DFT results

r2SCAN+D3(BJ) predicts that the (11-20) InBSb2 surface [P3m1] (8.1 Å film) has a theoretical band gap Eg of 0.38 eV.
HISS predicts that a sheet of WTe2 [P-6m2] (1 layer) has a theoretical band gap Eg of 1.51 eV. As measured, WTe2 (1T' monolayer, Pmn21) has a band gap of 0.06 eV (monolayer, film, doped, ARPES).